BaWO$_{3}$(TeO$_{3}$) (R3) | PBE0 | average volume per atom 16.7 Å³/atom
CuMg(OH)4 (Pm) | r²SCAN+D3 | average volume per atom 8.4 Å³/atom
Ag$_{5}$Cu$_{3}$S$_{4}$ (C2/m) | r²SCANh | average volume per atom 19.9 Å³/atom
KCH3 (P63mc) | r²SCAN | average volume per atom 12.6 Å³/atom
Mg$_{2}$PoTe (I$\bar{4}$2d) | HSEsol | average volume per atom 34.6 Å³/atom
RbAgHfTe3 (Cmcm) | GGA-PBE | average volume per atom 32.8 Å³/atom; vs experiment: RbAgHfTe3 (P21/m): volume 31.51 Å³/atom (diffraction)
MoRu$_{5}$H$_{2}$ (Cm) | GGA-PBE | average volume per atom 11.1 Å³/atom
K3AgO (Pm-3m) | r²SCAN | average volume per atom 29.6 Å³/atom
Cu$_{2}$GaSe$_{2}$I (P$\bar{4}$m2) | r²SCAN+rVV10 | average volume per atom 23.1 Å³/atom
Na$_{2}$CdSe$_{2}$ (P3m1) | r²SCAN+rVV10 | average volume per atom 24.6 Å³/atom
Sc$_{2}$Al$_{2}$CO$_{4}$ (R3m) | r²SCAN+rVV10 | average volume per atom 10.9 Å³/atom
SrReO3 (Pm-3m) | r²SCAN | average volume per atom 12.6 Å³/atom
Li$_{3}$Hg$_{2}$Re$_{3}$O$_{12}$ (I$\bar{4}$m2) | r²SCAN | average volume per atom 22.6 Å³/atom
Li$_{2}$Eu$_{2}$BiSb (P2$_{1}$/m) | r²SCAN | average volume per atom 26.9 Å³/atom
Ga$_{5}$Al$_{7}$O$_{18}$ (P1) | r²SCAN | average volume per atom 9.0 Å³/atom
RbLiS$_{2}$O$_{7}$ (P1), without spin polarization | r²SCAN | average volume per atom 15.4 Å³/atom
Hf$_{2}$Rh (I4/mcm) | r²SCAN | average volume per atom 19.4 Å³/atom
europium(II) fluoride bromide (R$\bar{3}$m) | r²SCAN | average volume per atom 26.2 Å³/atom
Cs$_{7}$Tl$_{2}$Bi$_{3}$Sb$_{6}$ (R3m) | r²SCAN+rVV10 | average volume per atom 40.9 Å³/atom
CdMn$_{3}$Te$_{4}$ (I$\bar{4}$2m) | r²SCAN | average volume per atom 32.4 Å³/atom
NaCo3CrS5 (R-3m, rhombohedral) | r²SCAN | average volume per atom 18.0 Å³/atom
Mg$_{5}$Mn$_{2}$O$_{7}$ (I4/mmm) | r²SCAN | average volume per atom 9.8 Å³/atom
YbNiC$_{2}$ (Cc), without spin polarization | r²SCAN | average volume per atom 12.1 Å³/atom
ThSbN (P4/nmm), without spin polarization | r²SCAN | average volume per atom 23.6 Å³/atom